DFT results

[r²SCAN] Rh3Cu7 (C2/m), (110) surface, 10.5 Å film: work function Φ = 4.72 eV
[PBEsol] BaRuCoO5 (C2/c, #15) (remark: doubtful: the moment doesn't fit the electron count, so bands are partly filled on this k-mesh): DOS near EF (about ±0.4 eV) = 0.540 states/eV per atom, spin polarization ratio near the Fermi energy = -19.77 %, max. atomic spin moment ms = 2.175 μ_B
[LDA] Ta3NbC5 (Cm, #8) (remark: doubtful: it includes the strain energy of another functional's geometry): heat of formation = -0.14 eV atom⁻¹
[PBEsol] KLuO2 (R-3m): mean atomic volume = 15.0 Å^3/atom
[AM05] ScVO4 (scandium orthovanadate) (Cmcm, #63), tantalum at the vanadium position (Ta_V), 1/6 substitution: computed widest DOS gap near the Fermi level EF = 3.170 eV, computed HOMO-LUMO gap = 3.170 eV [measured: undoped ScVO4 (I41/amd): optical gap 3.49 eV (77 K, lowest band of the luminescence excitation spectrum)]
[BEEF-vdW] LaTi2AlO6 (Pmc2_1, #26), neutral missing aluminum atom (v_Al), 40-atom supercell, elemental reference states (remark: doubtful: it includes the strain energy of another functional's geometry): defect formation energy = -0.48 eV
[PBEsol] Ta2V2GeSi (P4mm), Al substituting for Ge, 1 in 4: energy of substitution = 0.83 eV
[LDA] SnPt3SSe7 (P3m1, #156), neutral missing platinum atom (v_Pt) (site 3 of 3), 48-atom supercell, elemental reference states (remark: doubtful: it includes the strain energy of another functional's geometry): defect formation energy = 3.08 eV
[r²SCAN] NiPd2Si4 (C2/m, #12): mean atomic volume = 14.6 Å^3/atom
[MACE-MPA-0 (machine-learned potential)] MgLaRu (P-62m), (10-10) surface, 6.3 Å film: specific surface energy = 0.91 J m-2
[LDA] TiAl2 (Cmmm, #65), cobalt at the aluminum position (Co_Al) (site 3 of 3), 1/24 substitution: DOS near EF (about ±0.4 eV) = 0.570 states/eV per atom
[PBEsol+DMFT] BaLa2PdO5 (P4/mbm, #127): largest persistent d-electron local moment in the paramagnet = 0.000 μ_B, highest instantaneous on-site magnetic moment of the d electrons = 0.847 μ_B
[HSE06] MgCd2S3(100) surface (Cmc2_1, #36), 12.2 Å thin film: average nearest-neighbour interatomic distance = 2.459 Å, extent of the slab's atomic coordinates along the surface normal = 10.41 Å, minimum nearest-neighbour distance = 2.420 Å
[r²SCAN] RhPt2Ni2Al5, thin film exposing the (110) face, ca. 8 Å thick, in the ordered crystal's own setting, outermost Pt sites occupied by Co (remark: doubtful): work function Φ = 4.82 eV
[r²SCAN] Fe6CoPt2Ni (P4mm), (110) surface, 5.8 Å film: DOS near EF (about ±0.2 eV) = 0.617 states/eV per atom, max. atomic spin moment ms = 3.446 μ_B
[WC] Au3Ag2In (Pmmn), (100) surface, 7.2 Å film (remark: doubtful): DOS near EF (about ±0.2 eV) = 0.325 states/eV per atom